At the TM level, TaZn3 in P-6m2 shows a cell volume per atom of 15.1 Å3/atom.
At the DFT-r2SCAN level, Li₃NbS₂Se₂ in Cc, No. 9 (Cc ordering, 67% unlike pairs) shows a cell volume per atom of 29.0 Å3/atom.
At the DFT (LDA) level, YTiCl₆ in Fm-3m, No. 225 shows a cell volume per atom of 29.7 Å3/atom.
According to r2SCAN-L, tin ditelluride in I4/mcm, No. 140 has a cell volume per atom of 32.3 Å3/atom.
At the PET-OMat-S+D3(BJ) (machine-learned potential) level, ordered H₃In₀.₅Ga₀.₅NF₃ in Cm, No. 8 (under biaxial strain of +2% in the (001) plane) shows a cell volume per atom of 10.4 Å3/atom.
At the DFT-PBEsol level, β-lithium orthotantalate in C2/c, No. 15 (uniaxially strained by -3% along [100]) shows a cell volume per atom of 9.2 Å3/atom. In experiments on unstrained Li3TaO4 (C2/c), the volume is 9.43 Å³/atom (293 K, diffraction).
According to DFT-PBEsol, Fe3Sn in P63/mmc has a cell volume per atom of 13.2 Å3/atom. In experiments on it, the volume is 13.98 Å³/atom (diffraction).
At the DFT-HSE06 level, Cs₂CdF₄ in I4/mmm, No. 139 shows a cell volume per atom of 21.6 Å3/atom.
At the DFT-PBEsol level, ordered Mg₀.₅Cd₀.₅Te in Amm2, No. 38 (uniaxially strained by +1% along [010]) shows a cell volume per atom of 33.8 Å3/atom.
At the DFT-PBEsol level, Cs₂PdF₃Br in Amm2, No. 38 shows a cell volume per atom of 25.7 Å3/atom.
According to DFT-PBEsol, Ca₃Ti₂O₇ in Cmc2₁, No. 36 (under biaxial strain of -0.75% in the (001) plane) has a cell volume per atom of 11.7 Å3/atom.
According to DFT-PBEsol, Mn₂NiSn₃ in Cmmm, No. 65 has a cell volume per atom of 17.5 Å3/atom.
At the DFT (LDA) level, Na₄GaI₅ in C2/m, No. 12 shows a cell volume per atom of 31.3 Å3/atom.
According to GFN1-xTB (tight binding), NbSeS in P3m1, No. 156 has a cell volume per atom of 16.1 Å3/atom.
At the MACE-MPA-0 (machine-learned potential) level, PtSbS in P2₁3, No. 198 shows a cell volume per atom of 20.3 Å3/atom.
According to DFT-PBEsol, CdTiO3 in Pna21 has a cell volume per atom of 11.0 Å3/atom. In the lab, it shows a volume of 11.03 Å³/atom (diffraction).
At the WC level, K6AsBi in P-6m2 shows a cell volume per atom of 40.3 Å3/atom.
At the HISS level, LaPtGe₂Si in I4mm, No. 107 shows a cell volume per atom of 19.2 Å3/atom.
According to rVV10, TiSHCl in R3m, No. 160 (under biaxial strain of +1.6% in the (0001) plane) has a cell volume per atom of 15.4 Å3/atom.
According to PET-OMat-S (machine-learned potential), La₄PtNi₂Pd in Pmm2, No. 25 has a cell volume per atom of 24.4 Å3/atom.
At the DFT-r2SCAN level, Pd3Cd in P63/mmc shows a cell volume per atom of 15.9 Å3/atom.
At the PET-MAD-S 1.6 (machine-learned potential) level, CaMgHg₂Zn₃S₇ in Cm, No. 8 (pressure: 1 GPa) shows a cell volume per atom of 22.8 Å3/atom.
At the DFT-PBEsol level, Ca₆Bi₂O in Fm-3m, No. 225 shows a cell volume per atom of 26.7 Å3/atom.
At the r2SCAN+D3(BJ) level, cadmium indium sulfide in R-3m, No. 166 shows a cell volume per atom of 21.7 Å3/atom. Measurements on CdIn2S4 (Fd-3m) find a volume of 22.48 Å³/atom (diffraction).